Compound; Space group; Case; Theory; Result; measured
MgCuSn; F-43m; -; DFT-r2SCAN; cell length a 6.177 Å; a = 6.262 Å (MgAgAs type)
Ti3NbSi4; Pmmm; -; DFT-PBE; "cell length a 3.587 Å; lattice constant b 4.409 Å; lattice parameter c 7.581 Å"; -
GaLuO3; R3c; -; DFT-r2SCAN; "cell length a 5.333 Å; lattice parameter c 13.59 Å; mass density 8.714 g cm⁻³; mean distance to the closest neighbouring atom 1.987 Å; shortest nearest-neighbor distance 1.939 Å"; GaLuO3 (phase not stated): density 8.8 g/cm³
nickel trialuminide (NiAl3); Cmmm; germanium incorporated on the aluminum sublattice (Ge_{Al}) (next to 10 Al and 2 Ni), substituted fraction x = 1/24; DFT-PBEsol; "cell length a 5.209 Å; lattice constant b 7.519 Å; lattice parameter c 2.842 Å; average of the 12 shortest interatomic distances from the doping site 2.721 Å; change in cell volume per atom 0.181 %"; -
MoWS3Te; P3m1; -; PBE+D3(BJ); "cell length a 3.233 Å; lattice parameter c 25.09 Å"; -
Pb2Rh; I4/mcm; -; DFT-PBE; "cell length a 6.799 Å; lattice parameter c 5.914 Å"; a = 6.674 Å (CuAl2 type, X-ray diffraction)
AlNiFeRu; F-43m; platinum incorporated on the ruthenium sublattice (Pt_{Ru}), substituted fraction x = 1/8; DFT-PBE; "cell length a 5.892 Å; average of the 8 shortest interatomic distances from the doping site 2.573 Å; change in cell volume per atom 0.565 %"; -
ZrSnSe4; P-3m1; -; PBE+D3(BJ); "cell length a 3.786 Å; lattice parameter c 12.10 Å"; -
beta-titanium trichloride; -; -; PBE+D3(BJ); "cell length a 6.204 Å; lattice parameter c 5.640 Å"; a = 6.27, c = 5.82 Å (β, X-ray diffraction)
AlCu6Ir; P4/mmm; nickel incorporated on the iridium sublattice (Ni_{Ir}), substituted fraction x = 1/4; DFT-PBE; "cell length a 3.721 Å; lattice parameter c 7.197 Å; average of the 12 shortest interatomic distances from the doping site 2.581 Å; change in cell volume per atom -0.858 %"; -
InBTeF4; F-43m; -; DFT-PBE; cell length a 7.726 Å; -
ZrSe3; P21/m; -; PBE+D3(BJ); "cell length a 5.355 Å; lattice constant b 3.727 Å; lattice parameter c 9.348 Å"; a = 5.415, b = 3.753, c = 9.473 Å (295 K, powder X-ray diffraction, on the paper's own axes)